formula & symmetry & functional & result & experimental value \\
\hline
spinel Ga$_{2}$ZnO$_{4}$ & Fd$\bar{3}$m, no. 227 & r2SCAN+D4 & bulk modulus B$_{0}$ 202 GPa & bulk modulus = 233 GPa (spinel) \\
TiBaSi$_{3}$O$_{9}$ & P$\bar{6}$c2, no. 188 & vdW-DF2 & bulk modulus B$_{0}$ 107 GPa & bulk modulus = 117.9 GPa (benitoite, low-pressure hexagonal, single crystal, single-crystal X-ray diffraction compression) \\
CsCl-type AuY & - & GGA-PBEsol & volume 22 Å3/atom & volume = 22.54 Å³/atom (diffraction) \\
B20 CoSi & P2$_{1}$3, no. 198 & BLYP & rigidity modulus μ of the isotropic aggregate 86.2 GPa; polycrystalline Young's modulus E 220 GPa; polycrystalline Poisson's ratio ν 0.275; elastic modulus C$_{11}$ 255 GPa; elastic modulus C$_{12}$ 116 GPa; elastic modulus C$_{13}$ 116 GPa & C11 = 354.3 GPa (single crystal, 6.5 K, sound velocities), C12 = 131.3 GPa (single crystal, 300 K) \\